Compound	Space group	System	expt.	Method	Remark	Result
Ti$_{6}$N	P$\bar{3}$1m	-	-	DFT (r2SCAN)	-	compression modulus 140 GPa
Zn2TaN3	Cmc21	-	-	Boltzmann equation in the hybrid HSE06	-	coherence fraction κ$_{C}$/κ$_{L}$ at 300 K (HSE06, BTE) 0.87 %; κ$_{L}$,max/κ$_{L}$,min at 300 K (HSE06, BTE) 1.17; HSE06-BTE phonon thermal conductivity at 300 K, minimised over all directions 20.49 W/m-K; phonon ⟨Γ/ω⟩ at 300 K (HSE06, BTE) 0.98 %; average lattice thermal conductivity at 300 K (HSE06) 21.9 W/m-K
CaPaF$_{6}$	Fm$\bar{3}$m	-	-	DFT (r2SCAN)	-	compression modulus 56 GPa
Cu$_{4}$TiTe$_{4}$	I$\bar{4}$2m	-	-	DFT (r2SCAN)	-	r2SCAN full-QHA average linear CTE at 300 K 15.8 ppm/K; proportion of the positive part of the thermal expansion coefficient α at 300 K cancelled by phonons with Grüneisen parameter γ < 0, from the r2SCAN functional 2 %
CaMgGeO$_{4}$	Pnma	-	-	r²SCAN's bands fitted to HSE06's (with spin-orbit coupling)	-	E$_{g}$ used (HSE06+SOC) 5.59 eV
ternary skutterudite Ge3Ir2S3	R-3	-	-	r²SCAN+rVV10	-	compression modulus 139 GPa
alpha-SrAl$_{2}$O$_{4}$	-	temperature: 300, mass of: Sr, mass: 40.1	-	Boltzmann equation in r²SCAN, with Sr's mass set to 40.1	-	average lattice thermal conductivity at 300 K (BTE, r2SCAN) with the atomic mass of one element changed 3.08 W/m-K; largest principal value of the r2SCAN BTE lattice thermal conductivity tensor at 300 K with the mass of one element artificially altered 3.34 W/m-K; minimum over directions of the lattice thermal conductivity κ$_{l}$ at 300 K from r2SCAN Boltzmann transport with mass substitution on one element 2.84 W/m-K; ratio of maximum to minimum directional lattice thermal conductivity at 300 K from the Boltzmann transport equation with r2SCAN and an altered atomic mass for one element 1.17; mean phonon thermal conductivity of the isotopically pure crystal at 300 K from the Boltzmann transport equation in r2SCAN, with the mass of one element altered 3.08 W/m-K; mean relative phonon linewidth at 300 K (BTE, r2SCAN, one element's mass changed) 2.29 %
Ba3MgNb2O9	P-3m1	-	highest zone-centre phonon 789 cm⁻¹ (Raman spectroscopy)	r²SCANh	without LO-TO splitting	maximum zone-center phonon frequency (no LO-TO splitting) 802 cm⁻¹
CsK(ClO$_{4}$)$_{2}$	P2$_{1}$/m	-	-	r²SCANh	without LO-TO splitting	maximum zone-center phonon frequency (no LO-TO splitting) 1216 cm⁻¹
InAsF$_{6}$	R$\bar{3}$	-	-	r²SCAN+rVV10	-	density 4.37 g/cc; energy above the convex hull of competing phases 284 meV/atom; cohesive energy 3.63 eV atom⁻¹
Gd$_{5}$Bi$_{3}$	P6$_{3}$/mcm	-	-	DFT (r2SCAN)	-	compression modulus 57 GPa
NdCo4B	P6/mmm, #191	-	-	DFT (r2SCAN)	-	E$_{form}$ -0.13 eV atom⁻¹
RbK2Au3P2	R-3m, #166	-	-	r²SCAN+rVV10	-	lattice thermal conductivity along the most conductive direction at 300 K (BTE, r2SCAN) 0.78 W/m-K
ordered Cd$_{0.8}$Zn$_{0.2}$Te	R3m	element: Te	-	r²SCAN+rVV10, harmonic	-	1D u$_{rms}$(Te) at 298 K (r2SCAN) 0.133 Å
ErBe$_{13}$	Fm$\bar{3}$c	-	density 3.543 g/cm³ (X-ray density)	DFT (r2SCAN)	-	density 3.61 g/cc; energy above the convex hull of competing phases -91 meV/atom; density of states at the Fermi level 0.17 per eV per atom
Zr3N	R-3c	-	-	phonons alone in r²SCAN, at 300 K	-	conduction-electron mean free path at 300 K calculated with r2SCAN plus any correction for spin-orbit interaction 2.6 nm; phonon contribution to the electrical resistivity at 300 K 65.36 uOhm cm
calcite-type InBO$_{3}$	R$\bar{3}$c	-	-	DFT (r2SCAN)	-	density 5.50 g/cc; energy above the convex hull of competing phases -90 meV/atom; cohesive energy 5.71 eV atom⁻¹
stibnite Sb$_{2}$S$_{3}$	Pnma	-	band gap 1.7 eV (orthorhombic stibnite, single crystal, optical absorption)	hybrid DFT (HSE06)	-	theoretical E$_{gap}$ 1.82 eV
Ca4HfO6	R-3c	-	-	DFT (r2SCAN)	-	compression modulus 99 GPa
RuRhGa$_{2}$	Fm$\bar{3}$m	spin-orbit: if heavy	-	r²SCAN with the coupling to phonons	-	Sommerfeld constant from r2SCAN with any spin-orbit coupling correction included 2.78 mJ/(mol K²)
Cs2AgAlCl6	Fm-3m	(210) surface	-	DFT (r2SCAN)	-	surface energy σ 0.20 J m-2
Mn$_{3}$Fe$_{4}$V$_{6}$O$_{24}$	P$\bar{1}$	-	-	r²SCAN+U	-	shear modulus of elasticity 44 GPa; modulus of elasticity 114 GPa
(100)-oriented Ca$_{3}$Ni$_{4}$Si$_{4}$ surface	Immm	no spin	-	DFT (r2SCAN)	-	work function 3.82 eV
Fe2P-type Pd$_{2}$Ge	-	-	-	DFT (r2SCAN)	-	E$_{form}$ -0.52 eV atom⁻¹